Calculated properties

rock-salt ZrC (#225) by PBEsol => ν_VRH 0.210, longitudinal sound velocity vl (polycrystalline) 8.308 km s⁻¹, isotropic aggregate VS 5.035 km s⁻¹, elastic Debye temperature θD 709.3 K; vs measured: Poisson's ratio 0.196 (cubic, 293 K, polycrystal average from single-crystal data), longitudinal speed of sound 8.24 km/s (298 K), Debye temperature 649 K (NaCl type, calorimetric)
rock-salt SrS (Fm-3m), +1% uniaxial strain along [001] by PBEsol => ν_VRH 0.229, longitudinal sound velocity vl (polycrystalline) 5.114 km s⁻¹, isotropic aggregate VS 3.032 km s⁻¹, elastic Debye temperature θD 334.2 K
rock-salt LiBr (#225) by PBEsol => ν_VRH 0.230, longitudinal sound velocity vl (polycrystalline) 3.861 km s⁻¹, isotropic aggregate VS 2.287 km s⁻¹, elastic Debye temperature θD 278.8 K; vs measured: Poisson's ratio 0.259 (rock salt, 300 K, Hill average of single-crystal elastic constants, ultrasonic pulse), longitudinal speed of sound 3.62 km/s (at 298 K), transverse speed of sound 2.072 km/s (NaCl structure, polycrystal, derived from elastic constants and density, VRH average), Debye temperature 249 K (NaCl structure, 298 K, from elastic constants, from room-temperature elastic constants)
I1 K1 (#225) by PBE => ν_VRH 0.276, longitudinal sound velocity vl (polycrystalline) 2.498 km s⁻¹, isotropic aggregate VS 1.389 km s⁻¹, elastic Debye temperature θD 128.7 K; vs measured: Poisson's ratio 0.3, longitudinal speed of sound 2.496 km/s (NaCl structure, polycrystal, derived from elastic constants and density, VRH average), transverse speed of sound 1.375 km/s (rock salt, single crystal, 300 K, Hill average of single-crystal constants, ultrasonic pulse), Debye temperature 132 K (rocksalt, calorimetric, low-temperature limit)
CsCl-type CaPd (Pm-3m) by PBEsol => ν_VRH 0.351, longitudinal sound velocity vl (polycrystalline) 3.966 km s⁻¹, isotropic aggregate VS 1.898 km s⁻¹, elastic Debye temperature θD 231.1 K
rock-salt CaS (Fm-3m), -1% uniaxial strain along [001] by PBEsol => ν_VRH 0.225, longitudinal sound velocity vl (polycrystalline) 6.681 km s⁻¹, isotropic aggregate VS 3.978 km s⁻¹, elastic Debye temperature θD 466.8 K
B32 LiGa by r²SCAN => ν_VRH 0.194, longitudinal sound velocity vl (polycrystalline) 4.860 km s⁻¹, isotropic aggregate VS 2.995 km s⁻¹, elastic Debye temperature θD 401.7 K
BN (F-43m) by PBEsol => ν_VRH 0.123, HV (empirical estimate) 58.85 GPa, longitudinal sound velocity vl (polycrystalline) 16.07 km s⁻¹, isotropic aggregate VS 10.54 km s⁻¹, elastic Debye temperature θD 1905 K; vs measured: Poisson's ratio 0.12 (single crystal, dense-aggregate value from single-crystal elastic constants), Vickers hardness 66 GPa, longitudinal speed of sound 16000 m/s (zinc blende, orientational average, inelastic X-ray scattering), transverse speed of sound 11200 m/s, or 11.2 km/s (zinc blende, orientational average, inelastic X-ray scattering), Debye temperature 1730 K (cubic, zinc blende)
zinc-blende CdSe (F-43m), at 4 GPa by PBEsol => ν_VRH 0.416, longitudinal sound velocity vl (polycrystalline) 3.794 km s⁻¹, isotropic aggregate VS 1.440 km s⁻¹, elastic Debye temperature θD 163.4 K; vs measured: CdSe (P63mc) at ambient pressure: Poisson's ratio 0.38 (polycrystal, 295 K, from pulse-echo speeds of sound), longitudinal speed of sound 3.86 km/s (single crystal, 300 K, piezoelectrically active mode), transverse speed of sound 1.54 km/s (300 K), Debye temperature 181.7 K (at 0 K)
Al1 N1 (#216) by PBEsol => ν_VRH 0.251, HV (empirical estimate) 18.15 GPa, longitudinal sound velocity vl (polycrystalline) 10.54 km s⁻¹, isotropic aggregate VS 6.083 km s⁻¹, elastic Debye temperature θD 918.9 K; vs measured: Al1 N1 (P63mc): Poisson's ratio 0.25 (ceramic, 298 K), longitudinal speed of sound 10400 m/s (single crystal, thickness extensional mode), transverse speed of sound 6.27 km/s (typical polycrystalline ceramic, density 3.23 g/cm3); Al1 N1 (hexagonal, P63mc): Vickers hardness 1225 kgf/mm²; Al1 N1 (wurtzite, P63mc): Debye temperature 680 °C
Hf1 Zn3 (#225) by PBEsol => ν_VRH 0.367, longitudinal sound velocity vl (polycrystalline) 3.938 km s⁻¹, isotropic aggregate VS 1.805 km s⁻¹, elastic Debye temperature θD 243.1 K
LuAuSn (F-43m) by PBEsol => ν_VRH 0.289, longitudinal sound velocity vl (polycrystalline) 3.715 km s⁻¹, isotropic aggregate VS 2.022 km s⁻¹, elastic Debye temperature θD 234.5 K
B1 ScN, under 1.5 GPa pressure by PBEsol => ν_VRH 0.194, longitudinal sound velocity vl (polycrystalline) 10.06 km s⁻¹, isotropic aggregate VS 6.198 km s⁻¹, elastic Debye temperature θD 912.4 K; vs measured: ScN (Fm-3m) at ambient pressure: Debye temperature 721 K
rock-salt MgS (#225) by PBE => ν_VRH 0.217, longitudinal sound velocity vl (polycrystalline) 7.415 km s⁻¹, isotropic aggregate VS 4.459 km s⁻¹, elastic Debye temperature θD 562.2 K
KH (Fm-3m) by PBE => ν_VRH 0.196, longitudinal sound velocity vl (polycrystalline) 4.412 km s⁻¹, isotropic aggregate VS 2.714 km s⁻¹, elastic Debye temperature θD 313.1 K
rock-salt BaS (Fm-3m), at 4 GPa by PBEsol => ν_VRH 0.301, longitudinal sound velocity vl (polycrystalline) 4.657 km s⁻¹, isotropic aggregate VS 2.484 km s⁻¹, elastic Debye temperature θD 267.0 K